Benchmark for double perovskite Sr2AlTaO6

Static dielectric constant. Calculations give 24.3 with PBE0, 22.57 with r2SCAN+D3(BJ)-ATM, 23.3 with r²SCAN, 24.5 with SG4, 25.81 with GGA-PBEsol, 21.8 with r2SCAN0, 26.91 with GGA-PBE, 22.7 with r2SCANh and 22.3 with r2SCAN+D3(BJ). Experiment gives 12 and 11.78 (cubic, ordered).

Lattice constant a. Calculations give 7.86 Å with GGA-PBE, 7.787 Å with r²SCAN, 7.784 Å with HSE and 7.769 Å with GGA-PBEsol. In the lab it is 7.795 Å (polycrystal) and 7.791 Å (double perovskite).

Thermal expansion at 300 K. Calculations give 7.5 10⁻⁶/K with r²SCAN. Measurements give 9.7 10⁻⁶/K (300 K) and 9 10⁻⁶/K.